First-principles data

Ga2AlSb3 (I-4m2), +2.4% uniaxial strain along [100] / HSE06 / calculated smallest direct gap 0.888 eV
cubic Lu2Ge2O7 (Fd-3m), on the lattice of Lu2Si2O7 / HISS+SOC / calculated smallest direct gap 7.962 eV
monoclinic AgSb3S6 (C2/m) / HSE06 / calculated smallest direct gap 0.623 eV
Mg3HgSe2Te2 (P3m1) / r²SCAN / calculated smallest direct gap 1.121 eV
monoclinic ZrSSe (P2_1/m), -0.75% biaxial strain in the (100) plane / QSGW / calculated smallest direct gap 1.750 eV
monoclinic Ag2CuC3N3S3 (Cm), +1.2% biaxial strain in the (001) plane / HSE06 / calculated smallest direct gap 3.518 eV / energy relative to the unstrained cell 0.799 meV/atom / mean in-plane stress, positive in tension 0.484 GPa
tetragonal AlPSe4 (I-4) / r2SCAN+rVV10 / calculated smallest direct gap 1.954 eV
YNbO4 (I41/amd), on the lattice of YVO4 / r²SCAN / calculated smallest direct gap 4.763 eV; vs expt.: unstrained YNbO4 (C2/c): optical gap 4.3 eV (luminescence excitation spectrum)
trigonal ZnBaO2 (P3_121), -3% uniaxial strain along [1-100] / v2-sregTM / calculated smallest direct gap 2.390 eV
monoclinic TiZnF6 (C2/m) / DD-RSH-CAM / calculated smallest direct gap 11.18 eV
orthorhombic InLuLaF7 (Amm2) / HISS / calculated smallest direct gap 5.747 eV
Al4NSb3 (I-42m), +4.5% uniaxial strain along [110], other dimensions held / HSE06 / calculated smallest direct gap 0.717 eV / energy relative to the unstrained cell 18.79 meV/atom / uniaxial stress, positive in tension 5.636 GPa
orthorhombic Ga2SeTe2 (Imm2), at 4 GPa / HSE06 / calculated smallest direct gap 1.806 eV; vs expt.: Ga2SeTe2 (defect zincblende with ordered vacancy planes, F-43m) at ambient pressure: band gap 1.22 eV (optical transmission and reflectance)
tetragonal ordered Cd0.5Zn0.5SiAs2 (I-4), +2% biaxial strain in the (100) plane / GGA-PBEsol / calculated smallest direct gap 0.636 eV
CdBeSSe (Pmn21), +2.4% biaxial strain in the (001) plane, other dimensions held / DD-r2SCANH / calculated smallest direct gap 3.385 eV
NiAs-type MgTe (P63/mmc), +1.5% biaxial strain in the (0001) plane / TPSSh / calculated smallest direct gap 2.435 eV; vs expt.: unstrained MgTe (F-43m): band gap 3.5 eV (quoted in the Experimental column of Table 1)
orthorhombic ordered Cd0.5Zn0.5Se0.5Te0.5 (I2_12_12_1), at 2 GPa / PBEsol+D3(BJ) / calculated smallest direct gap 0.635 eV
rutile HfO2, +2% biaxial strain in the (001) plane / HSEsol / calculated smallest direct gap 5.339 eV; vs expt.: unstrained HfO2 (phase not stated): smallest direct gap 5.9 eV
cubic PdHfBa2O6 (Fm-3m) / DD-RSH-CAM / calculated smallest direct gap 3.645 eV
trigonal silver fulminate (AgNCO) (R-3), at 12 GPa / AM05 / calculated smallest direct gap 2.807 eV
B1 CdSe, +2% biaxial strain in the (001) plane / HSE06 (remark: doubtful) / calculated smallest direct gap 1.571 eV; vs expt.: unstrained CdSe (wurtzite, P63mc): band gap 1.73 eV (at Γ)
SrAg2Se2 (I4/mmm), on the lattice of SrAg2Te2 / r²SCAN / calculated smallest direct gap 0.687 eV
orthorhombic Bi2CsF7 (Cmmm) / r²SCAN / calculated smallest direct gap 4.212 eV
SrCd2Br5Cl (Cm) / AM05 / calculated smallest direct gap 3.116 eV
CoAsS (P213), on the lattice of RhAsS / LDA / calculated smallest direct gap 1.001 eV
monoclinic PbCa2Br6 (C2/m), +2.4% biaxial strain in the (001) plane / rVV10 / calculated smallest direct gap 3.150 eV
cubic AlLaF6 (Fm-3m) / HSE06 / calculated smallest direct gap 9.277 eV
rhombohedral CdPb4STe4 (R-3m), -0.8% biaxial strain in the (0001) plane / GGA-PBEsol / calculated smallest direct gap 0.595 eV
tetragonal In2ScYN4 (P4mm), +1% biaxial strain in the (001) plane / LDA / calculated smallest direct gap 0.599 eV
orthorhombic InBr (Cmcm) / r²SCAN / calculated smallest direct gap 1.641 eV; vs expt.: smallest direct gap 2.33 eV (2 K, polarised reflection)
rhombohedral BAl6P6As (R3m) / LDA / calculated smallest direct gap 0.696 eV
cubic Rb3TeH (Pm-3m), on the lattice of K3TeH / HSE06 / calculated smallest direct gap 3.779 eV